A 2D form of gold bromide (AuBr) (uniaxial ΔL/L_0 = +6% along the in-plane direction orthogonal to a shortest lattice vector) was studied in HSEsol, where its theoretical smallest direct gap equals 3.047 eV.

rutile-type FeF2 (-1% (001) biaxial strain) was studied in DFT-PBE (remark: doubtful: it relaxed to a cell whose proportions differ from the given one's by over 8%), where its theoretical smallest direct gap equals 0.462 eV.

Within DFT-PBEsol, CdZn2S2Se (space group P3m1) is found to have a theoretical smallest direct gap of 0.641 eV.

Within vdW-DF2, lead tin oxide (PbSnO3) (space group Pca21) is found to have a theoretical smallest direct gap of 2.176 eV. Experiment gives PbSnO3 (Fd-3m) a band gap of 2.8 eV (powder, UV-vis diffuse reflectance).

Within DFT-HSE06, barium scandium niobium oxide (Ba2ScNbO6) (space group Pmm2) is found to have a theoretical smallest direct gap of 2.482 eV.

Within GW (G0W0@PBEsol), SbBr3 (space group C2/m) is found to have a theoretical smallest direct gap of 3.218 eV.

ordered GaSe0.75S0.25 (space group P3m1) was studied in GW (G0W0@PBE), where its theoretical smallest direct gap equals 1.849 eV.

Within HSE06@PBE, AlBNP (space group P-6m2) (+1% (0001) biaxial strain) is found to have a theoretical smallest direct gap of 0.812 eV.

CaF2 (space group Fm-3m) was studied in GW (G0W0@PBE), where its theoretical smallest direct gap equals 10.62 eV. Experimentally, CaF2 (Fm-3m) has a smallest direct gap of 11.7 eV (fluorite, single crystal, Γ15-Γ1 interband transition, above exciton peak, reflection spectra).

Within DFT-PBEsol, cubic SrTiO3 (space group Pm-3m) (-3.6% (110) biaxial strain) is found to have a theoretical smallest direct gap of 1.936 eV. Measurements on unstrained SrTiO3 (perovskite, Pm-3m) find a smallest direct gap of 3.75 eV (ellipsometry).

HfSnSSe3 (space group P3m1) was studied in PBE0, where its theoretical smallest direct gap equals 2.738 eV.

Within HSE06@PBE, SnSiO4 (space group F-43m) is found to have a theoretical smallest direct gap of 4.896 eV.

Within DFT (LDA), Bi3InSe3Te3 (space group R3m) is found to have a theoretical smallest direct gap of 0.449 eV.

Si (space group C2/m) (+1.2% [100] uniaxial strain) was studied in PBE0@PBE, where its theoretical smallest direct gap equals 1.718 eV. In experiments on unstrained Si (Fd-3m), the smallest direct gap is 3.4 eV (298 K, at Γ).

Within revTPSS, sodium tantalum niobium oxide (Na2TaNbO6) (space group P4/mmm) (-4.5% [100] uniaxial strain) is found to have a theoretical smallest direct gap of 2.122 eV.

Within mBJ, Al4GaP4Sb (space group Cm) (-4.5% biaxial (001) strain at constant perpendicular cell length) is found to have a theoretical smallest direct gap of 0.943 eV.

Within PBE+D3, Cd2Sb2O7 (space group Fd-3m) (+3% strain along the [001] axis, no transverse cell relaxation) is found to have a theoretical smallest direct gap of 0.326 eV.

Within PBE0, Mn2P2S3Se3 (space group Cm) (-1% (001) biaxial strain) (remark: doubtful: the step to a band edge, which was taken from another method's bands, may not hold here) is found to have a theoretical smallest direct gap of 3.049 eV.

ordered Mg0.5Cd0.5Te (space group R3m) was studied in HSE06@PBE, where its theoretical smallest direct gap equals 1.931 eV.

ordered Mg0.5Zn0.5O (space group P3m1) (+1% (10-10) biaxial strain) was studied in PBE+D3, where its theoretical smallest direct gap equals 1.802 eV. Experiment gives Mg0.5Zn0.5O (alloy, P63mc) a band gap of 4.5 eV (film).

Within HSE06@PBE, KBiHf2O6 (space group Pmm2) is found to have a theoretical smallest direct gap of 4.975 eV.

Within rev-vdW-DF2, ordered GeS0.5Se0.5 (space group P21/m) is found to have a theoretical smallest direct gap of 1.075 eV. In experiments on GeS0.5Se0.5 (alloy, Pnma), the smallest direct gap is 1.38 eV (polarised absorption and photoreflectance).

Within DFT-HSE06, barium strontium hafnium oxide (BaSrHf2O6) (space group P4/mmm) (at 3 gigapascals) is found to have a theoretical smallest direct gap of 5.247 eV.

tetragonal HfO2 (+0.75% (001) biaxial strain) was studied in DFT-PBE, where its theoretical smallest direct gap equals 4.556 eV. As measured, unstrained HfO2 (phase not stated) has a smallest direct gap of 5.9 eV.